DFT (LDA) run on Al2NP [R3m] (remark: doubtful: it includes the strain energy of another functional's geometry) finished: formation energy = -0.83 eV per atom
DFT (r2SCAN) run on TiPt2CoGe2 [P-6m2], at 3 GPa (remark: doubtful) finished: volume = 14.5 Å³ per atom
HSE06+D3 run on rhombohedral Bi2Te3 [R-3m], +0.8% uniaxial strain along [0001] finished: volume = 34.7 Å³ per atom [measured: unstrained Bi2Te3 (R-3m): volume 33.87 Å³/atom (diffraction)]
PET-OMAD-S (machine-learned potential) run on HfMoSn2S8 [C2/m] finished: shear modulus (Hill average) = 21.49 GPa, Young's modulus (Hill average) = 52.96 GPa, Poisson's ratio (Hill average) = 0.233, longitudinal speed of sound in a polycrystal = 3.596 km/s, transverse speed of sound in a polycrystal = 2.123 km/s, elastic Debye temperature = 248.8 K
HISS run on WRu [Pm-3m] finished: volume = 14.9 Å³ per atom
DFT (r2SCAN) run on YCuO3 [Pbcm] finished: onset of strong absorption (10 per μm) = 1.676 eV, reflectance at 589 nm = 35.69 %, refractive index at 589 nm = 2.885, extinction coefficient at 589 nm = 1.689, refractive index at 193 nm = 1.964, extinction coefficient at 193 nm = 0.433
PET-OMat-S+D3(BJ) (machine-learned potential) run on Ga4C2SSe [I-4], at the lattice parameters of Al4C2SSe finished: elastic constant C44 = 94.53 GPa, Poisson's ratio (Hill average) = 0.271, longitudinal speed of sound in a polycrystal = 6.209 km/s, transverse speed of sound in a polycrystal = 3.483 km/s, elastic Debye temperature = 460.9 K
DFT (PBEsol) run on MgAgHg2Te4 [Ama2] finished: bulk modulus = 42 GPa
CAM-B3LYP run on stannite Cu2ZnGeSe4 [I-42m] finished: calculated band gap = 3.41 eV [measured: Cu2ZnGeSe4 (I-4): band gap 1.38 eV (powder, diffuse reflectance)]
optPBE-vdW run on Zr27O49 [P3m1], +1.6% (11-20) biaxial strain (remark: doubtful: the gap is so narrow that the bands may be crossed or inverted) finished: calculated band gap = 0.06 eV
hybrid DFT (HSE06) run on NbPtSTe3 [P3m1] finished: calculated band gap = 0.00 eV
TM run on Ir3RuO8 [Immm] finished: density of states within about 0.4 eV of the Fermi level = 0.472 states/eV per atom
DFT (PBEsol) run on VAsSiO [Pmma] finished: volume = 13.4 Å³ per atom
PBEsol+DMFT run on VZrPt2S8 [P3m1], at 0.5 GPa finished: calculated band gap = 0.00 eV
HSE03 run on Al3P2As [C2/c] finished: density of states within about 0.4 eV of the Fermi level = 0.283 states/eV per atom
DFT (r2SCAN) run on CoNi2Ge4 [C2/m] finished: formation energy = -0.10 eV per atom
HSE06+D3(BJ) run on C6H2B2F2Se4 [P-1] finished: volume = 15.7 Å³ per atom
DFT (r2SCAN) run on Sn2GeSi5 [Ima2] finished: energy relative to the Amm2 order = 7.988 meV/atom
DFT (PBEsol) run on Ir4Mn [C2/m], at 8 GPa finished: lattice constant a = 4.627 Å, lattice constant b = 2.669 Å, lattice constant c = 10.88 Å, density = 20.57 g/cm³, mean distance to the nearest neighbour = 2.599 Å, shortest distance from Mn to its first shell of neighbours = 2.552 Å
hybrid DFT (HSE06) run on Fe2Pt3Pd2 [C2/m] finished: density of states within about 0.2 eV of the Fermi level = 0.531 states/eV per atom, spin polarisation near the Fermi level = -42.38 %, largest spin moment on one atom = 3.617 μB
DFT (PBEsol) run on Ta5Rh [Cmmm], +3% strain applied along the [100] axis finished: volume = 17.0 Å³ per atom
optB86b-vdW run on Ti4Se5S3 [Pm] (remark: doubtful: it includes the strain energy of another functional's geometry) finished: formation energy = -1.28 eV per atom
hybrid DFT (HSE06) run on GaBAs2 [R3m] finished: calculated smallest direct gap = 0.935 eV
GFN1-xTB (tight binding) run on Ti2SnPtS8 [P2/m], -1% biaxial strain in the (001) plane (remark: doubtful: it relaxed to a cell whose proportions differ from the given one's by over 8%) finished: volume = 16.4 Å³ per atom